Simulation summary

Formula  Space group  System  measured  Theory  Remark  ω_max(Γ) [cm^-1]
zinc blende Si0.5Ge0.5  -  -  Si0.5Ge0.5 (diamond-type random alloy, Fd-3m): highest zone-centre phonon 490 cm⁻¹ (film, 300 K, Raman scattering)  DFT-PBEsol  without LO-TO splitting  406
LiInO2  P4/mmm  -  -  rev-vdW-DF2  without LO-TO splitting  654
Al3Pt2  No. 164  -2.4% biaxial strain in the (0001) plane, other dimensions held  -  MACE-MPA-0 (machine-learned potential)  without LO-TO splitting  368
Ni4MnCoFe2  No. 47  -  -  SevenNet-0 (machine-learned potential)  without LO-TO splitting  274
NbTiO4  No. 51  -  -  MACE-MPA-0 (machine-learned potential)  without LO-TO splitting  643
VSi  Cmmm  -  -  DFT-PBEsol  without LO-TO splitting  429
HgCdSeTe  No. 25  -  -  DFT-r2SCAN  without LO-TO splitting  168
SnGeO4  Cmmm  +0.75% uniaxial strain along [010]  -  rigid-ion Morse (force field)  without LO-TO splitting  909
hcp Tc  -  +2.4% uniaxial strain along [1-100]  -  DFT-PBEsol  without LO-TO splitting  143
Hg2ZnCdTe4  No. 111  -  -  Stillinger-Weber (force field)  without LO-TO splitting  249
zinc blende FeN  -  +0.8% uniaxial strain along [110]  -  DFT-PBEsol  without LO-TO splitting  649
AlScBi2O6  No. 123  -  -  MACE-MPA-0 (machine-learned potential)  without LO-TO splitting  700
VS2  -  sheet, on the lattice of WS2  -  DFT-PBE  without LO-TO splitting  424
NiCoFe2  No. 123  -  -  PET-OMat-S (machine-learned potential)  without LO-TO splitting  257
ZrTiN2  P-6m2  -1.5% biaxial strain in the (0001) plane  -  DFT-PBEsol  without LO-TO splitting  685
C11b NbSi2  No. 139  -  -  DFT-PBE  without LO-TO splitting  328
calcite-type ScBO3  -  -  -  DFT-r2SCAN  without LO-TO splitting  1235
chalcopyrite MgSiP2  I-42d  +1.6% uniaxial strain along [001], other dimensions held  -  DFT-PBEsol  without LO-TO splitting  469
Sr2HfNbO6  I4/m  -  -  SevenNet-l3i5 (machine-learned potential)  without LO-TO splitting  772
Si2CGe  No. 122  -  -  DFT-r2SCAN  without LO-TO splitting  701
hcp Al  -  -2.4% biaxial strain in the (0001) plane, other dimensions held  -  DFT-PBE  without LO-TO splitting  325
WO3  No. 221  -1% biaxial strain in the (001) plane  -  DFT-r2SCAN  without LO-TO splitting  631
TaZrN2  No. 187  -2.25% uniaxial strain along [11-20]  -  DFT-PBE  without LO-TO splitting  643
GaPdYO4  No. 107  -  -  MACE-MPA-0 (machine-learned potential)  without LO-TO splitting  588
Sr3Cd  Fm-3m  -  -  DFT-PBE  without LO-TO splitting  111
FeSi-type OsSi  P213  -1% biaxial strain in the (111) plane  -  DFT-PBEsol  without LO-TO splitting  486
ThSe2  No. 62  -  -  SevenNet-0 (machine-learned potential)  without LO-TO splitting  182
cubic SrTiO3  Pm-3m  +4.5% biaxial strain in the (001) plane  unstrained SrTiO3 (cubic perovskite, Pm-3m): highest zone-centre phonon 546 cm⁻¹ (earlier experimental reports)  r²SCAN+D3(BJ)  without LO-TO splitting  536
Ni2Co2SiGe  No. 156  -  -  SevenNet-l3i5 (machine-learned potential)  without LO-TO splitting  387
GaNaSeTe  No. 99  -  -  MACE-MPA-0 (machine-learned potential)  without LO-TO splitting  135
TaWC2  P4/mmm  -1.2% biaxial strain in the (001) plane  -  SevenNet-l3i5 (machine-learned potential)  without LO-TO splitting  490
B2 AlNi  No. 221  -0.8% biaxial strain in the (110) plane  -  DFT-PBEsol  without LO-TO splitting  319